Crystal, Space group, Functional, Remark, Volume [Å³/atom], experiment
Fe2DyGe2, #139, MACE-MPA-0 (machine-learned potential), doubtful: it relaxed to a cell whose proportions differ from the given one's by over 8%, 15.9, volume = 16.36 Å³/atom (diffraction)
SnAl3, #139, PET-OMAD-S (machine-learned potential), -, 18.9, -